DFT results

crystal	symmetry	system	theory	remark	result	lab value
GeBi2Sb2Te7	P-3m1	-	rVV10	doubtful: the gap is so narrow that the bands may be inverted	hole conductivity effective mass (directional harmonic mean) 0.070 m_e	-
Co2C	Pnnm	-2.25% uniaxial strain along [100]	r2SCAN	-	cell volume per atom 8.9 Å^3/atom	unstrained Co2C (Pnnm): volume 9.38 Å³/atom (diffraction)
NaSbV4O12	P-1	-	vdW-DF-cx	-	electron band mass 3.63 m_e	-
ordered Hg0.25Zn0.75S	P3m1	-2% (0001) biaxial strain	PBEsol	doubtful	εs 11.1	-
NaGeSb	P6_3mc	-	PET-OMAD-S (machine-learned potential)	-	cell volume per atom 27.3 Å^3/atom	-
PtHf2Si2	C2/m	-	SOGGA11	-	heat of formation -0.96 eV per atom	-
SnK2As2	Ibam	under uniaxial strain of +1.6% in the [010] direction	HSE06	-	longest K–X distance (X = first-shell neighbor) 4.166 Å; mean transverse strain ε_trans -0.510 %	-
GaScZn4O7	P6_3/mmc	-	MACE-MPA-0+D3(BJ) (machine-learned potential)	-	bulk modulus 155 GPa	-